Simulation summary

rVV10 run on GdIr2 (Fd-3m) finished: mean atomic volume = 18.9 Å³/atom; vs expt.: volume = 17.93 Å³/atom (diffraction)
PBE run on half-Heusler SnPtHf finished: mean atomic volume = 21.7 Å³/atom; vs expt.: volume = 20.94 Å³/atom (diffraction)
AM05 run on Sr2Si5N8 (#31) finished: mean atomic volume = 12.2 Å³/atom
r2SCAN+D4 run on rhombohedral cesium germanium tribromide finished: mean atomic volume = 35.9 Å³/atom
vdW-DF2 run on hcp Tm (P63/mmc) finished: mean atomic volume = 31.5 Å³/atom; vs expt.: volume = 30.10 Å³/atom (diffraction)
BEEF-vdW run on gold(III) chloride (#14) finished: mean atomic volume = 31.5 Å³/atom; vs expt.: volume = 26.81 Å³/atom (diffraction)
PBEsol run on chalcopyrite zinc germanium arsenide finished: mean atomic volume = 22.4 Å³/atom; vs expt.: volume = 22.40 Å³/atom (diffraction)
vdW-DF2 run on rocksalt uranium monoxide finished: mean atomic volume = 15.9 Å³/atom; vs expt.: volume = 14.89 Å³/atom (diffraction)
HSE06 run on Mo5Ge3 (P63/mcm) finished: mean atomic volume = 15.1 Å³/atom
PBEsol run on sodium chloride finished: mean atomic volume = 22.0 Å³/atom; vs expt.: volume = 22.43 Å³/atom (298 K, diffraction)
HSE06+D3 run on Ruddlesden–Popper Ti2Sr3O7 finished: mean atomic volume = 12.4 Å³/atom; vs expt.: volume = 12.92 Å³/atom (diffraction)
vdW-DF-cx run on tetraindium tritelluride (#58) finished: mean atomic volume = 31.4 Å³/atom; vs expt.: volume = 31.62 Å³/atom (diffraction)
r2SCAN+rVV10 run on cubic perovskite cesium lead chloride finished: mean atomic volume = 35.6 Å³/atom; vs expt.: volume = 35.22 Å³/atom (diffraction)
revPBE+D3 run on CuBaB2O5 (#5) finished: mean atomic volume = 13.3 Å³/atom; vs expt.: volume = 13.04 Å³/atom (diffraction)
revPBE run on HoAu3 (Pmmn) finished: mean atomic volume = 20.4 Å³/atom; vs expt.: volume = 19.13 Å³/atom (diffraction)
rev-vdW-DF2 run on lithium molybdate (#148) finished: mean atomic volume = 13.6 Å³/atom; vs expt.: volume = 13.49 Å³/atom (150 K, diffraction)
LDA run on potassium sulphate (#62) finished: mean atomic volume = 14.2 Å³/atom; vs expt.: volume = 15.17 Å³/atom (50 K, diffraction)
vdW-DF2 run on paraelectric cesium dihydrogen phosphate finished: mean atomic volume = 15.2 Å³/atom; vs expt.: volume = 14.67 Å³/atom (diffraction)
r2SCAN run on alpha-tellurium dioxide (#92) finished: mean atomic volume = 15.1 Å³/atom; vs expt.: volume = 14.70 Å³/atom (diffraction)
RPBE run on alpha-Ta5Si3 (I4/mcm) finished: mean atomic volume = 16.3 Å³/atom; vs expt.: volume = 15.76 Å³/atom (diffraction)
HSEsol run on Ba2TiGe2O8 (Cmm2) finished: mean atomic volume = 15.4 Å³/atom; vs expt.: volume = 15.61 Å³/atom (diffraction)
optB88-vdW run on Heusler Co2MnSi (Fm-3m) finished: mean atomic volume = 11.1 Å³/atom; vs expt.: volume = 11.09 Å³/atom (diffraction)
PBE0 run on alpha-Zn2BaAs2 (#62) finished: mean atomic volume = 23.4 Å³/atom; vs expt.: volume = 23.19 Å³/atom (diffraction)
r2SCAN+D4 run on AuCu3-type Pd3La finished: mean atomic volume = 18.4 Å³/atom; vs expt.: volume = 18.98 Å³/atom (diffraction)
MS2 run on indium fluoride (#167) finished: mean atomic volume = 15.1 Å³/atom; vs expt.: volume = 15.19 Å³/atom (diffraction)
PBE0 run on sodium metasilicate (#36) finished: mean atomic volume = 12.9 Å³/atom; vs expt.: volume = 12.58 Å³/atom (diffraction)
rVV10 run on rhombohedral tetracesium lead hexabromide finished: mean atomic volume = 42.0 Å³/atom; vs expt.: volume = 42.84 Å³/atom (diffraction)
RPBE run on copper(I) azide (#88) finished: mean atomic volume = 29.9 Å³/atom
rev-vdW-DF2 run on jalpaite CuAg3S2 finished: mean atomic volume = 17.9 Å³/atom; vs expt.: volume = 18.41 Å³/atom (diffraction)
r2SCAN+D3 run on beta-K3AlF6 (I4/m) finished: mean atomic volume = 14.8 Å³/atom
vdW-DF3-opt2 run on AgTaO3 (R3c) finished: mean atomic volume = 12.2 Å³/atom; vs expt.: volume = 12.10 Å³/atom (diffraction)
BEEF-vdW run on alpha-alane (AlH3) finished: mean atomic volume = 9.0 Å³/atom; vs expt.: AlH3 (Pnnm): volume = 9.52 Å³/atom (293 K, diffraction)